DFT results

In4Nb3O6 in P-6m2
functional: r2SCAN+rVV10
enthalpy of formation: -1.92 eV/atom

trigonal ordered KNaBa₀.₅Sr₀.₅O₂ in #164
functional: r²SCAN
average volume per atom: 18.6 Å³/atom

trigonal Ag₁₄Co₁₇Mn₄O₄₂ in #143
functional: r2SCAN+U+rVV10
remark: the magnetic order is undecided
magnetization M: 0.17 Bohr magnetons per atom

LiLa2AgTe4 in P-4
functional: r2SCAN+rVV10
enthalpy of formation: -1.34 eV/atom

trigonal LiMn₂Si₂Te₆ in #163
functional: r²SCAN
enthalpy of formation: -0.39 eV/atom

tetragonal CsZnIn₂As₃ in #131
functional: G0W0 from r2SCAN (with r2SCAN's spin-orbit coupling added)
calculated G0W0+SOC direct band gap: 0.35 eV
smallest vertical gap minus band gap by single-shot GW including spin-orbit effects: 0.00 eV

hexagonal ZnGa₆ON₆ in #173
functional: r²SCAN
bulk modulus K: 185 GPa

orthorhombic ordered Mg₀.₅Cd₀.₅As₂ in #17
functional: G0W0 with spin-orbit coupling
calculated electronic band gap: 1.60 eV

Ti3IrO in Cmcm, (130) surface
functional: r²SCAN
F adsorption energy (r2SCAN): -2.69 eV

cubic MgF₂ in #205
functional: HSE
calculated smallest valence-to-conduction band separation at the same k-point: 9.39 eV
experimental value: MgF2 (P42/mnm): band gap 12.4 eV (reflectance)

monoclinic HgV₂TeO₈ in #14
functional: HSE
calculated electronic band gap: 3.58 eV

triclinic PdHf₇O₁₆ in #1
functional: r²SCAN
bulk modulus K: 224 GPa